At the PBE0@PBE level, Al2TaBiO8 (P2, no. 3) shows a calculated electronic band gap of 3.9 eV.
At the HSE06@PBE level, R-Nb2O5 (+1.5% uniaxial strain along [010]) shows a calculated electronic band gap of 4.0 eV. As measured, unstrained Nb2O5 (orthorhombic T-phase, Pbam) has a band gap of 3.42 eV (powder, UV-vis spectroscopy).
At the r2SCAN level, thortveitite-type Y2Si2O7 (-3% biaxial strain in the (100) plane) shows a calculated electronic band gap of 5.3 eV.
According to PBE, YAH (YAlO3) has a calculated electronic band gap of 3.7 eV.
According to HSE06, AsNbO4 (Cmcm, no. 63) (on the lattice of AsVO4) has a calculated electronic band gap of 1.0 eV.
At the GW (G₀W₀@PBE) level, AlB2N3 (Cmc2_1, no. 36) shows a calculated electronic band gap of 5.7 eV.
At the r2SCAN level, VTiTaC3 (I4mm) shows a calculated electronic band gap of 0.0 eV.
According to HSE06, quartz-type GeO2 has a calculated electronic band gap of 5.4 eV. In experiments on it, the band gap is 6.6 eV (hexagonal, quartz type).
According to PBEsol, VMoCo2Si2 (Pmn2_1, no. 31) (-1.5% biaxial strain in the (001) plane) has a calculated electronic band gap of 0.0 eV.
At the r2SCAN+rVV10 level, BP (Fmm2, no. 42) shows a calculated electronic band gap of 0.3 eV. In experiments on BP (F-43m), the band gap is 2.0 eV (298 K).
At the GW (G₀W₀@PBE) level, HfZrS4 (P2/m, no. 10) (+2% biaxial strain in the (100) plane, other dimensions held) shows a calculated electronic band gap of 1.7 eV.
According to PBE0@PBE, CdP2O6 (C2/c, no. 15) has a calculated electronic band gap of 6.5 eV.
According to LDA, PbSnO2 (P4mm) has a calculated electronic band gap of 0.3 eV.
At the PBE+rVV10L level, W3ReS4Se4 (P3m1, no. 156) (+2% biaxial strain in the (0001) plane) shows a calculated electronic band gap of 0.0 eV.
At the PBE level, Pb2TiSiO6 (Fm-3m, no. 225) shows a calculated electronic band gap of 1.6 eV.
At the PBE level, BaCdSbF (P4/nmm, no. 129) (on the lattice of BaCdAsF) shows a calculated electronic band gap of 0.4 eV.
At the rev-vdW-DF2 level, Cu2CdPbSe4 (P4mm, no. 99) shows a calculated electronic band gap of 0.0 eV.
According to PBEsol, KTaS3 (R3m, no. 160) (at 4 GPa) has a calculated electronic band gap of 0.0 eV.
According to r2SCAN, Pb2SSe (R-3m, no. 166) has a calculated electronic band gap of 0.5 eV. In the lab, PbS0.5Se0.5 (alloy, Fm-3m) shows a band gap of 0.33 eV (300 K).
At the LDA level, KF (Fm-3m, no. 225) shows a calculated electronic band gap of 5.9 eV. Experimentally, it has a band gap of 10.8 eV (rock salt, mostly low-temperature values).
According to HSE06, SnSi2Ge3 (Imm2) has a calculated electronic band gap of 0.8 eV.
According to HSEsol, W2MoSi6 (C222) has a calculated electronic band gap of 0.3 eV.
At the AM05 level, SnGeO4 (Pnc2) shows a calculated electronic band gap of 0.9 eV.
At the PW91 level, AlSbO4 (P3121) (at 1.5 GPa) shows a calculated electronic band gap of 2.7 eV.
According to PBEsol, CaPbTi2O6 (P4mm) (-2.4% uniaxial strain along [110]) has a calculated electronic band gap of 1.9 eV.
According to revPBE, a 2D sheet of CrFeBr6 (-1.6% biaxial strain in its plane) (remark: not the ground state) has a calculated electronic band gap of 0.3 eV.
At the PBEsol0 level, Cu2HgBr4 (I-42m, no. 121) shows a calculated electronic band gap of 1.7 eV.
At the PBE level, zinc-blende MgS shows a calculated electronic band gap of 3.1 eV.
According to WC, RuNiSi2 (P21) (+1.6% biaxial strain in the (100) plane, other dimensions held) has a calculated electronic band gap of 0.0 eV.
At the r2SCAN+D3(BJ) level, K2SrH2Br2 (P4/mmm, no. 123) (at 8 GPa) shows a calculated electronic band gap of 3.0 eV.
At the revTPSS level, Ge7C (P3m1, no. 156) (-0.8% biaxial strain in the (0001) plane) shows a calculated electronic band gap of 0.0 eV.
At the PW91 level, AgAuF4 (I4/mcm, no. 140) shows a calculated electronic band gap of 1.1 eV.